Computed values

- niobium arsenide (NbAs) in I4₁md: MACE-MPA-0 (machine-learned potential) formation enthalpy -0.7 eV/atom
- Au2Cu2InSb in I4mm: MACE-MPA-0 (machine-learned potential) B_0 81 GPa
- phosphorus pentafluoride (PF₅) in P6₃/mmc, +2.25% shear strain between [1-100] and [0001]: PBEsol+D3(BJ) (remark: doubtful) harmonic mean of the directional hole effective masses 7.345 m₀
- NbTaN2 in P-6m2, -1% biaxial strain in the (0001) plane: DFT (PBE) perpendicular strain ε_⊥ along the (0001) normal 0.544 %
- CoPt2Ni in Cmmm, +2% biaxial strain in the (010) plane: DFT (PBEsol) maximum distance from Pt to its first-shell neighbors 2.726 angstrom, perpendicular strain ε_⊥ along the (010) normal -2.359 %
- Cs4SnS4 in P-43m, +1.2% biaxial strain in the (001) plane: PET-OMat-S (machine-learned potential) volume 41 Å³/atom
- CaZn₅ in P6/mmm: DFT (PBEsol) formation enthalpy -0.2 eV/atom [measured: formation enthalpy -138.1 kJ/mol (ξ)]
- LiLa₂RuO₆ in P2₁/c: PET-OMat-S (machine-learned potential) volume 13 Å³/atom [measured: volume 12.20 Å³/atom (diffraction)]
- Na₂H₆SnO₆, 2D form: HSE06@PBE calculated lowest direct band-gap energy E_dir 5.720 eV
- zinc-blende magnesium sulfide: revPBE calculated lowest direct band-gap energy E_dir 3.657 eV
- nickel chloride (NiCl₂), 2D form: revPBE formation enthalpy -0.7 eV/atom
- ZrTiS₂Se₂, 2D form, +2% uniaxial strain in its plane, at right angles to a shortest lattice vector, other dimensions held: DFT (PBEsol) ⟨d_NN⟩ 2.493 angstrom, thickness t measured between outermost atomic centres 3.131 angstrom, shortest center-to-vertex distance in the Se coordination polyhedron 2.558 angstrom, maximum distance from Se to its first-shell neighbors 2.677 angstrom